First-principles data

According to Boltzmann equation in PET-MAD, on a structure that the potential relaxed and DFT didn't, beryllium aluminate in #227 (temperature: 300) has a proportion of lattice thermal conductivity due to interband phonon tunnelling at 300 K (Boltzmann transport, machine-learned interatomic potential) of 2.60 %, a τ_4ph⁻¹/τ_tot⁻¹ for heat-carrying phonons at T = 300 K (machine-learned potential, Boltzmann equation) of 2.9 %, a phonon mean free path at 50% cumulative lattice thermal conductivity at 300 K (BTE, machine-learning potential) of 59.4 nm, a lattice thermal conductivity along the a axis at 300 K from the Boltzmann transport equation with a machine learning interatomic potential of 41.64 W/m-K, a lattice thermal conductivity κb at 300 K from BTE calculations with an ML potential of 41.64 W/m-K and a lattice thermal conductivity along the c axis at 300 K (BTE, MLIP) of 41.64 W/m-K. In experiments on BeAl2O4 (Pnma), the thermal conductivity is 23 W/(m K) (single crystal, undoped). In experiments on BeAl2O4 (olivine, Pnma), the thermal conductivity is 0.23 W/(cm K) (single crystal).
At the r²SCAN+U level, vanadium monoxide in #59 shows an atomic volume of 10.0 Å³/atom. In the lab, VO (Fm-3m) shows a volume of 8.74 Å³/atom (diffraction).
At the r²SCAN+rVV10 level, the (110) surface of RbVCl6 in C2/c (remark: may be polar) shows a surface energy per unit area of 0.22 J/m^2.
At the r²SCAN+rVV10 level, a (011) slab of RbAgCdTe₂ in #62 shows a surface energy per unit area of 0.39 J/m^2.
At the r2SCAN level, ZnCoRhO₄ in #91 shows a ρ_calc of 6.79 g/cc, a signed distance to the hull of all other phases (positive above) of 4 meV per atom and a cohesive energy Ec of 4.60 eV per atom.
At the r2SCAN level, Mo₂RuAl₄B₂ in #59 shows a shear elastic modulus of 146 GPa and a Young's modulus E of 355 GPa.
At the r2SCAN level, NaPd₃Tl₅ in #191 shows a compression modulus of 50 GPa.
At the r²SCAN+U level, CaCeCu₂O₄ in #12 shows a calculated lowest direct bandgap of 1.69 eV and a calculated Eg^SOC of 1.56 eV.
At the PBEsol level, bismuth oxide in #114 (remark: without LO-TO splitting) shows a highest-frequency Γ mode without LO–TO splitting of 603 cm⁻¹.
At the HSE06 level, strontium zirconium selenide in #62 shows a calculated band gap of 0.75 eV.
According to r²SCAN+rVV10, Nd₂AlTiO₅N in #11 has a compression modulus of 211 GPa.
At the Boltzmann equation in PET-MAD, on a structure that the potential relaxed and DFT didn't level, HfPtSi in F-43m (temperature: 300) shows a proportion of lattice thermal conductivity due to interband phonon tunnelling at 300 K (Boltzmann transport, machine-learned interatomic potential) of 0.24 %, a τ_4ph⁻¹/τ_tot⁻¹ for heat-carrying phonons at T = 300 K (machine-learned potential, Boltzmann equation) of 6.4 %, a phonon mean free path at 50% cumulative lattice thermal conductivity at 300 K (BTE, machine-learning potential) of 153.8 nm, a lattice thermal conductivity along the a axis at 300 K from the Boltzmann transport equation with a machine learning interatomic potential of 29.14 W/m-K, a lattice thermal conductivity κb at 300 K from BTE calculations with an ML potential of 29.14 W/m-K and a lattice thermal conductivity along the c axis at 300 K (BTE, MLIP) of 29.14 W/m-K.